| compound | symmetry | case | experiment | theory | remark | result |
|---|---|---|---|---|---|---|
| tetragonal GaPd2LaMg | I-4m2, #119 | Pb_Ga defect, substitution level 1/5 | - | DFT (PBEsol) | - | density of states within about 0.4 eV of the Fermi level 0.597 states/eV per atom |
| monoclinic ordered PtSe1.5Te0.5 | P2/m, #10 | Bi_Te defect, substitution level 1/4 | - | rVV10 | - | substitution energy 0.19 eV |
| Ba2Sr2SeTe3 | Cmmm | - | - | DFT (r2SCAN) | - | transverse speed of sound in a polycrystal 2.088 km/s; elastic Debye temperature 203.1 K |
| ScNiAl4 | P21/m | (110) surface, 3.8 Å film | - | r²SCAN+rVV10 | - | work function 4.27 eV |
| monoclinic Sn2SrRb2Se4 | C2/m, #12 | - | - | DFT (PBEsol) | - | elastic Debye temperature 159.4 K |
| monoclinic K3Sb2(110) | C2/c, #15 | film thickness 6.4 Å | - | vdW-DF-cx | - | ionization energy 1.10 eV |
| orthorhombic SnSr2O4 | Cmce, #64 | vanadium on the Sr site, 25% V doping | - | DFT (PBEsol) | - | net spin moment of the cell 1 μB; largest spin moment on one atom 0.696 μB |
| trigonal VCsS2O8 | P-3, #147 | Va_O× defect (4-fold site), 36-atom host supercell | - | DFT (r2SCAN) | - | net spin moment of the cell 6 μB; largest spin moment on one atom 1.657 μB |
| trigonal Cd4Mg2SeTe5 | P3m1, #156 | As_Te defect (site 1 of 5), substitution level 1/15 | - | DFT (PBEsol) | doubtful | net spin moment of the cell 0.403 μB; largest spin moment on one atom 0.075 μB |
| hexagonal SnY2C(10-10) | P6_3/mmc, #194 | film thickness 6.2 Å | - | hybrid DFT (HSE06) | - | work function 3.47 eV |
| rhombohedral Zn3Mg2STe4(11-20) | R3m, #160 | film thickness 8.6 Å | - | HSEsol | - | calculated band gap 2.80 eV |
| tetragonal Ir2FeTi3(110) | P4/mmm, #123 | film thickness 4.1 Å | - | DFT (r2SCAN) | - | density of states within about 0.2 eV of the Fermi level 1.015 states/eV per atom; spin polarisation near the Fermi level -9.59 %; largest spin moment on one atom 2.732 μB |
| trigonal Al4Fe3Mn2(10-10) | P-3m1, #164 | film thickness 10.6 Å | - | DFT (PBEsol) | - | magnetic moment 0.95 μB per atom |
| tetragonal CuSc4Mg3(110) | P4/mmm, #123 | film thickness 9.2 Å | - | r²SCAN+D3(BJ) | doubtful: it includes the strain energy of another functional's geometry | surface energy 1.39 J/m² |
| orthorhombic NiS2(100) | Pnnm, #58 | film thickness 9.0 Å | - | hybrid DFT (HSE06) | doubtful: it includes the strain energy of another functional's geometry | surface energy 0.52 J/m² |
| orthorhombic GaAgS2 | - | - | GaAgS2 (Pna21): band gap = 2.7 eV (nanostructure, 295 K, optical absorption) | DD-RSH-CAM | - | calculated widest gap near the Fermi level 2.883 eV; calculated gap between filled and empty levels 2.883 eV |
| VEuO4 | - | (001) slab, ~11 Å thick | - | hybrid DFT (HSE06) | - | magnetic moment 1.00 μB per atom |
| orthorhombic InPt3Rh(001) | Cmcm, #63 | film thickness 3.9 Å | - | r²SCAN+D3(BJ)-ATM | - | density of states within about 0.2 eV of the Fermi level 1.092 states/eV per atom |
| tetragonal AuRb3I2(100) | I4/mmm, #139 | film thickness 5.1 Å | - | WC | - | electron affinity 1.35 eV |
| CuBC4N4 | P-43m | Te substituting for Cu, 1 in 4 | - | DFT (r2SCAN) | - | substitution energy 3.48 eV |
| cubic CuRh2Ge | Fm-3m, #225 | Ir_Rh defect, substitution level 1/16 | - | DFT (r2SCAN) | - | density of states within about 0.4 eV of the Fermi level 0.403 states/eV per atom |
| tetragonal NiIr4Y5 | P4/mmm, #123 | - | - | DFT (PBEsol) | - | bulk modulus 129 GPa |
| BiIn3Sb2Te9 | P1 | neutral Bi-on-In antisite (site 1 of 3), 30-atom cell, from the pure elements | - | DFT (LDA) | doubtful: it includes the strain energy of another functional's geometry | formation energy 0.08 eV |
| tetragonal W5Ta4Ti | P4/mmm, #123 | - | - | PET-MAD-S 1.6 (machine-learned potential) | - | elastic constant C44 56.17 GPa; Poisson's ratio (Hill average) 0.379; longitudinal speed of sound in a polycrystal 3.923 km/s; transverse speed of sound in a polycrystal 1.732 km/s; elastic Debye temperature 227.6 K |